First-principles data

CdSn5O6 in Pmm2, No. 25 (-1% biaxial strain in the (001) plane) was studied in PBE+D3(BJ), where its lattice constant a equals 3.817 Å, its lattice constant b equals 11.29 Å, its lattice constant c equals 4.693 Å, its density equals 6.586 g/cm³, its mean distance to the nearest neighbour equals 2.184 Å and its shortest distance from Cd to its first shell of neighbours equals 2.249 Å.
A sheet of InSe (indium(II) selenide) (+3% biaxial strain in its plane) was studied in PBE+D3(BJ), where its energy relative to the unstrained cell equals 11.17 meV/atom and its mean in-plane stress, positive in tension equals 1.811 N/m.
Within PBEsol, VCuOSe in Pmm2, No. 25 is found to have a density of 6.027 g/cm³, a mean distance to the nearest neighbour of 2.043 Å, a lattice constant a of 3.548 Å, a lattice constant b of 3.759 Å, a lattice constant c of 4.327 Å and a mean distance from the Cu site to its 4 nearest neighbours of 2.199 Å.
Pb3S2Se in I4/mmm, No. 139 was studied in PW91, where its computed band gap equals 0.38 eV.
Within HSE06@PBE, K4SbTaO6 in P3, No. 143 (-4.5% uniaxial strain along [0001]) is found to have a computed band gap of 4.42 eV.
AlCu in Pmmn (+3.6% biaxial strain in the (010) plane, other dimensions held) was studied in PBE, where its mean distance to the nearest neighbour equals 2.617 Å, its shortest distance from Al to its first shell of neighbours equals 2.617 Å and its longest distance from Al to its first shell of neighbours equals 2.980 Å.
NbAsO5 (niobyl arsenate) in P4/nmm, No. 129 was studied in PBE, where its electron effective mass equals 0.50 m_e.
Ga2MoSc in Pmm2, No. 25 (-1% biaxial strain in the (001) plane) was studied in SCAN, where its volume equals 16.8 Å³/atom.
Within rev-vdW-DF2, ordered PdSe1.5S0.5 in P2_1, No. 4 is found to have a volume of 20.6 Å³/atom.
Within GLLB-SC, SiO2 in Fddd is found to have a computed smallest direct gap of 9.803 eV. In the lab, SiO2 (P42/mnm) shows an optical gap of 8.75 eV (single crystal, 290 K, optical absorption threshold).
CdMnSeTe in Cm (+0.75% uniaxial strain along [100]) was studied in PBEsol, where its longest distance from Cd to its first shell of neighbours equals 2.807 Å and its mean transverse strain equals -0.258 %.
KCsHCl in P4mm, No. 99 was studied in PBEsol, where its lowest optical phonon at the zone centre (negative if imaginary) equals 40.45 cm⁻¹, its mean electronic relative permittivity equals 2.639, its long-wavelength refractive index (mean over directions) equals 1.625 and its birefringence (extraordinary less ordinary index) equals -0.040.
Within rev-vdW-DF2, WSnS2Te2 in P3m1, No. 156 is found to have a density of states within about 0.2 eV of the Fermi level of 0.565 states/eV per atom.
NiAgPCl in R3m, No. 160 (on the lattice of AgNiPBr) was studied in PBE, where its mean Fermi velocity equals 2.227 10⁵ m/s.
Within GW (G₀W₀@PBE), Zn3SSe2 in P3m1 (-0.5% uniaxial strain along [1-100]) is found to have a computed band gap of 2.37 eV.
Within PBE+U, VCdCuO4 in Cmcm, No. 63 is found to have a largest spin moment on one atom of 0.000 μB.